DFT results

- GeSiO₄ (space group P2₁, No. 4): HSE06@PBE calculated VBM–CBM gap 5.72 eV
- InGaTe2 (space group P4/mmm), Pb substituting for In, 25% Pb: r2SCAN lattice parameter a 4.333 Å, lattice constant c 6.099 Å, mean dopant-site bond length (CN = 6) 3.127 Å, change in cell volume per atom 2.361 %
- InGaSe₂ (space group P3̄m1, No. 164), 2D sheet, N = 2 layers: PBE+D3(BJ) cleavage energy 0.30 J/m2
- wurtzite CdTe (space group P6₃mc, No. 186): PBEsol (remark: doubtful: it includes the strain energy of another functional's geometry) ΔE_f -0.37 eV per atom [observed: CdTe (F-43m): formation enthalpy = -100 kJ/mol (metal solution calorimetry)]
- Ir (110) surface, 4.1 Å thick film: SevenNet-0 (machine-learned potential) γ_surf 2.62 J/m2
- Mg₂C₂O₃Se₃ (space group C2, No. 5), F_{O} center (3-fold site), 1 out of 9: HSE06@PBE (remark: doubtful) calculated maximum gap around the Fermi energy 1.964 eV
- VWN2 (space group Imm2): PBE (remark: without LO-TO splitting) highest optical phonon frequency at Γ 630 1/cm
- LuF₃ (101̄0) surface (space group P3̄m1, No. 164), 6.6 Å thick film: HSE06@PBE calculated VBM–CBM gap 9.82 eV
- TiSnS₄ (space group C2/m, No. 12), 2D sheet, 1L nanosheet: PBE+D3(BJ) average nearest-neighbor distance 2.472 Å, thickness d from the bottommost to the topmost atom 2.923 Å, lattice parameter a 3.516 Å, cell parameter along the b axis 6.220 Å
- α-quartz SiO₂ (0001) surface, 9.2 Å thick film: HSE06@PBE electron affinity 4.27 eV [observed: SiO2 (amorphous): electron affinity = 0.9 eV (300 K, approximate)]
- HfZr2N3 (space group Immm), C substituting for N (site 1 of 2), 6.67% C: r2SCAN (remark: doubtful: the k-mesh, or the interpolation on it, may be too coarse) DOS near E_F (about ±0.4 eV) 0.306 states/eV per atom
- HfTa₂Mo₂C₅ (110) surface (space group C2/m, No. 12), 8.9 Å thick film: PBE DOS near E_F (about ±0.2 eV) 0.422 states/eV per atom
- Mo₃B₂ (space group P4/mbm, No. 127), Bᵢ (q = 0) center, 30-atom simulation cell: r2SCAN DOS near E_F (about ±0.4 eV) 0.493 states/eV per atom
- Pd₂TeSe₃ (100) surface (space group P2₁, No. 4), 18.2 Å thick film: SevenNet-l3i5 (machine-learned potential) γ_surf 0.23 J/m2
- CaMgGe₂Si₂ (space group R3m, No. 160): r2SCAN DOS near E_F (about ±0.4 eV) 0.169 states/eV per atom
- α-SnSe (space group Pnma, No. 62): rev-vdW-DF2 V/N 27.4 Å³ per atom [observed: SnSe (Fm-3m): volume = 27.27 Å³/atom (diffraction)]